{"formula": "HfZr6VN8", "sg": "P2/m", "xc": "DFT-PBEsol", "electronic DOS in a window of about ±0.4 eV centered on the Fermi energy [states/eV per atom]": 0.360, "spin polarization near EF [%]": 5.95, "maximum site-projected spin moment [Bohr magnetons]": 1.029}
{"formula": "TaAsO", "sg": "P2_1/c", "xc": "DFT-PBE", "electronic DOS in a window of about ±0.4 eV centered on the Fermi energy [states/eV per atom]": 0.401}
{"formula": "pyrite-type RuO2", "xc": "DFT (LDA)", "electronic DOS in a window of about ±0.4 eV centered on the Fermi energy [states/eV per atom]": 0.464, "Hill-averaged shear modulus GH [GPa]": 171.9, "modulus of elasticity (Hill average) [GPa]": 441.0, "single-crystal elastic constant C11 [GPa]": 539.4, "single-crystal elastic constant C12 [GPa]": 238.3, "single-crystal elastic constant C44 [GPa]": 187.8, "experiment": "C44 144 GPa (Brillouin scattering)"}
{"formula": "Gd2CoGa4Al4", "sg": "P4/mmm", "case": "+1.2% shear strain between [110] and [001]", "xc": "DFT-PBE", "electronic DOS in a window of about ±0.4 eV centered on the Fermi energy [states/eV per atom]": 0.420, "spin polarization near EF [%]": -18.99, "maximum site-projected spin moment [Bohr magnetons]": 6.778, "ΔE vs. the undeformed cell [meV/atom]": 0.464, "τ_shear [GPa]": 0.680}
{"formula": "CoNi3Si8", "sg": "Pmmm", "case": "+3.38% shear strain between [001] and [100]", "xc": "DFT (LDA)", "electronic DOS in a window of about ±0.4 eV centered on the Fermi energy [states/eV per atom]": 0.192, "ΔE vs. the undeformed cell [meV/atom]": 1.291, "τ_shear [GPa]": 1.181}
{"formula": "Sn5Si9", "sg": "R3m", "case": "on the lattice of Ge5Si9", "xc": "DFT-PBEsol", "electronic DOS in a window of about ±0.4 eV centered on the Fermi energy [states/eV per atom]": 0.117}
{"formula": "MnFe2Pt3Ni6", "sg": "Pmm2", "case": "+2.4% biaxial strain in the (100) plane", "xc": "LAK", "electronic DOS in a window of about ±0.4 eV centered on the Fermi energy [states/eV per atom]": 0.438, "spin polarization near EF [%]": -37.56, "maximum site-projected spin moment [Bohr magnetons]": 3.856}
{"formula": "Ba2CuCrF8", "sg": "Fmmm", "case": "-0.75% biaxial strain in the (100) plane", "xc": "DFT-PBE", "remark": "doubtful", "electronic DOS in a window of about ±0.4 eV centered on the Fermi energy [states/eV per atom]": 0.389, "spin polarization near EF [%]": 43.38}
{"formula": "TaNbW2S8", "sg": "Cmmm", "xc": "DFT (LDA)", "electronic DOS in a window of about ±0.4 eV centered on the Fermi energy [states/eV per atom]": 0.441}
{"formula": "Cu3Zn3OS5", "sg": "P3m1", "case": "at 3 GPa", "xc": "r²SCAN+D3(BJ)", "electronic DOS in a window of about ±0.4 eV centered on the Fermi energy [states/eV per atom]": 0.216}
{"formula": "Ta5VN6", "sg": "P-6", "case": "-0.5% uniaxial strain along [1-100]", "xc": "DFT-r2SCAN", "electronic DOS in a window of about ±0.4 eV centered on the Fermi energy [states/eV per atom]": 0.155, "ΔE vs. the undeformed cell [meV/atom]": 0.423, "applied uniaxial stress (σ > 0 for tension) [GPa]": -2.230}
{"formula": "Ti3O5", "sg": "C2/m", "case": "-1% biaxial strain in the (100) plane", "xc": "DFT-PBEsol", "remark": "doubtful", "electronic DOS in a window of about ±0.4 eV centered on the Fermi energy [states/eV per atom]": 0.367}
{"formula": "CrMoN2", "sg": "P6_3/mmc", "case": "P-3m1 order with 25% unlike pairs", "xc": "DFT-r2SCAN", "remark": "doubtful", "electronic DOS in a window of about ±0.4 eV centered on the Fermi energy [states/eV per atom]": 0.630}
{"formula": "fcc Co", "case": "no spin", "xc": "DFT (LDA)", "electronic DOS in a window of about ±0.4 eV centered on the Fermi energy [states/eV per atom]": 2.075, "E − E(FM start) [meV per Co atom]": 51.72}
{"formula": "Ti7NiSi8", "sg": "Pm", "xc": "DFT-r2SCAN", "electronic DOS in a window of about ±0.4 eV centered on the Fermi energy [states/eV per atom]": 0.525}
{"formula": "Lu4PdCd", "sg": "F-43m", "case": "on the lattice of Lu4NiCd", "xc": "BLYP", "electronic DOS in a window of about ±0.4 eV centered on the Fermi energy [states/eV per atom]": 0.815}
{"formula": "MgCo6Ge3Si3", "sg": "P-6m2", "case": "+1.2% biaxial strain in the (0001) plane", "xc": "DFT-PBE", "electronic DOS in a window of about ±0.4 eV centered on the Fermi energy [states/eV per atom]": 0.535, "ΔE vs. the undeformed cell [meV/atom]": 3.732, "mean in-plane stress σ∥ (positive = tensile) [GPa]": 4.132}
{"formula": "pyrite-type PtSb2", "sg": "Pa-3", "xc": "DFT (LDA)", "electronic DOS in a window of about ±0.4 eV centered on the Fermi energy [states/eV per atom]": 0.167}
{"formula": "Ta4CN", "sg": "P-3", "xc": "DFT-PBE", "electronic DOS in a window of about ±0.4 eV centered on the Fermi energy [states/eV per atom]": 0.323}
{"formula": "Ta5WC2N4", "sg": "Cm", "xc": "DFT-r2SCAN", "electronic DOS in a window of about ±0.4 eV centered on the Fermi energy [states/eV per atom]": 0.140}
{"formula": "klockmannite CuSe", "sg": "P63/mmc", "case": "-1.6% biaxial strain in the (0001) plane", "xc": "DFT-PBEsol", "electronic DOS in a window of about ±0.4 eV centered on the Fermi energy [states/eV per atom]": 0.299, "ΔE vs. the undeformed cell [meV/atom]": 7.109, "mean in-plane stress σ∥ (positive = tensile) [GPa]": -3.623}
{"formula": "eta-Fe5Si3", "case": "-3.6% biaxial strain in the (0001) plane, other dimensions held", "xc": "DFT (LDA)", "electronic DOS in a window of about ±0.4 eV centered on the Fermi energy [states/eV per atom]": 0.841, "spin polarization near EF [%]": -30.25, "maximum site-projected spin moment [Bohr magnetons]": 1.606, "experiment": "unstrained Fe5Si3 (D8_8 (Mn5Si3 type), P63/mcm): ordered moment 1.05 μB (for Fe, 0 K, 4d site)"}
{"formula": "ZrMo5N6", "sg": "C2/m", "case": "+2% biaxial strain in the (010) plane", "xc": "DFT-PBEsol", "electronic DOS in a window of about ±0.4 eV centered on the Fermi energy [states/eV per atom]": 0.419, "ΔE vs. the undeformed cell [meV/atom]": 17.75, "mean in-plane stress σ∥ (positive = tensile) [GPa]": 13.84}
{"formula": "Cd3Sn2MgO6", "sg": "P4mm", "xc": "DFT-PBEsol", "electronic DOS in a window of about ±0.4 eV centered on the Fermi energy [states/eV per atom]": 0.078}